According to DFT-LDA, the (001) CuNi₃Pt₂ surface (P2/m) (slab thickness = 18.7 Å) has a surface energy γ of 1.98 J/m2.

At the r2SCAN meta-GGA level, the O_N defect (site 2 of 2) in δ-MoN (P6₃mc) (doped with 4.17% oxygen) (remark: doubtful: the cell isn't fully relaxed) shows a D(E) averaged from about 0.4 eV below to about 0.4 eV above E_F of 0.347 states/eV per atom.

At the HSEsol level, the Cu_Mg defect (site 1 of 3) in ZnMgO₂ (P3m1) (1-in-9 replacement) shows a theoretical energy gap between occupied and unoccupied states of 2.729 eV, a net spin magnetic moment per cell of 1 μ_B and a largest local magnetic moment (spin contribution) of 0.779 μ_B.

According to DFT (PBEsol), a neutral Si vacancy (site 1 of 3) in SnSi3Ge4 (P3m1) (32-atom cell) has a mean outward relaxation of the nearest neighbours around the defect of -0.143 Å and a maximum host-atom displacement of 0.549 Å.

According to DFT (PBE), the (111) L12 Cu₃Pt surface (slab thickness = 6.5 Å) has a surface energy γ of 1.41 J/m2.

According to DFT (PBEsol), the (0001) hcp Ag surface (P6₃/mmc) (slab thickness = 11.7 Å) (remark: doubtful) has a D(E) averaged from about 0.2 eV below to about 0.2 eV above E_F of 0.293 states/eV per atom.

At the DFT (PBEsol) level, the Pt_Pd defect in In₃Au₂Pd (Cmmm) (1-in-6 replacement) shows a cell length a of 9.490 Å, a cell parameter along the b axis of 14.53 Å, a c-axis length of 3.665 Å, an average distance from the dopant site to its 9 nearest neighbors of 2.849 Å and a ΔV_atom/V_atom of 0.077 %.

At the DFT (PBE) level, In2BrCl (Pm) shows a highest zone-center phonon frequency of the computed cell of 121.7 cm-1.

According to DFT-LDA, a two-dimensional (2D) nanosheet of MoZrS₄ (Pmmn) (layer count 1) has a workfunction of 6.36 eV.

According to HSE06 hybrid DFT, the (101̄1) Mg₂CaSb₂ surface (P3̄m1) (slab thickness = 7.1 Å) has a valence band maximum below the vacuum level of 5.25 eV.

At the GFN1-xTB (tight binding) level, the neutral V_Ge defect (site 3 of 4) in GeSi₂ (P3m1) (48-atom supercell) shows a theoretical energy gap between occupied and unoccupied states of 0.000 eV.

At the DFT (PBEsol) level, the (001) BiPO₄ surface (Cmcm) (slab thickness = 7.2 Å) shows an electron affinity (EA) of 3.20 eV.

At the r2SCAN+rVV10 level, a two-dimensional (2D) nanosheet of SnSb₂Te₄ (R3̄m) (2-layer-thick film) shows an electron effective mass m* of 0.11 mₑ.

At the optB88-vdW level, the (010) D011 Al₃Ni surface (slab thickness = 11.0 Å) (remark: doubtful: it includes the strain energy of another functional's geometry) shows a surface energy γ of 1.61 J/m2.

According to PBE+D3(BJ), a two-dimensional (2D) nanosheet of VTeSe (P3m1) (layer count 1) has a ΔH_f of -0.36 eV atom⁻¹.

As measured, Si (Fd-3m) has a shear modulus of 66.5 GPa. As measured, Si (diamond, Fd-3m) has a Young's modulus of 169 GPa (298 K, in the (111) plane). According to Tersoff (force field), hexagonal diamond Si has an isotropic shear modulus μ (Hill approximation) of 57.60 GPa, a Young's modulus (Voigt–Reuss–Hill average) of 144.8 GPa, an elastic stiffness coefficient c11 of 178.1 GPa, an elastic stiffness coefficient c12 of 60.69 GPa, an elastic stiffness coefficient c13 of 58.99 GPa and an elastic stiffness coefficient c33 of 179.8 GPa.